First-principles data

crystal & symmetry & experimental value & functional & result \\
\hline
orthorhombic CuGeO3 & Pmma & volume = 11.95 Å³/atom (diffraction) & HSE06+D3 & volume 12 Å³ per atom \\
α-aluminium oxide & - & static permittivity = 9.9 (ceramic, 99% alumina) & r2SCAN+D3 & static permittivity 10 \\
B2 rhodium aluminide & - & formation enthalpy = -212.7 kJ/mol, or -1.102 eV/atom (powder, direct synthesis calorimetry) & vdW-DF2 & energy of formation -1.0 eV per atom \\
cubic perovskite barium tin oxide & - & a = 4.13 Å (powder XRD) & DFT-HSE06 & lattice constant a 4.121 Å \\